MnSb2Se4 in C2/m, no spin by optB88-vdW → N(E) within ~0.4 eV of EF 1.043 states/eV per atom
C₂CrTi in R3̄m, No. 166, under biaxial strain of +1.5% in the (112̄0) plane, other dimensions fixed by DFT-PBEsol (remark: doubtful) → strain energy per atom 8.957 meV/atom
WMo in Cmmm, -3% biaxial strain in the (100) plane, other dimensions held by RPBE → N(E) within ~0.2 eV of EF 0.522 states/eV per atom
Fe₂O₆Sr₃Zn in P4/mmm, No. 123 by DFT-PBE → N(E) within ~0.4 eV of EF 0.349 states/eV per atom, spin polarization near EF -66.23 %, largest single-site spin moment (m_max) 2.991 μB
In3GaP4 in Amm2 by HSE06@PBE → theoretical Eg (direct) 1.335 eV [lab value: In0.75Ga0.25P (P63mc): band gap 1.6 eV (nanostructure, 10 K, photoluminescence assigned to band-to-band emission)]
Cu₃In₇Ni₄ in P3m1, No. 156 by DFT (LDA) (remark: doubtful) → N(E) within ~0.4 eV of EF 0.757 states/eV per atom
Ge3Bi2Se3Te3 in C2/m by DFT-r2SCAN (remark: doubtful: it includes the strain energy of another functional's geometry) → ΔHf -0.1 eV atom⁻¹
NbO₁₀Sb₂Ta in Pm, No. 6, biaxially strained by +1.5% in the (100) plane by DFT-PBEsol → distance from oxygen to the furthest atom in its first coordination sphere 2.242 Å, relative change in the (100) interplanar spacing -0.893 %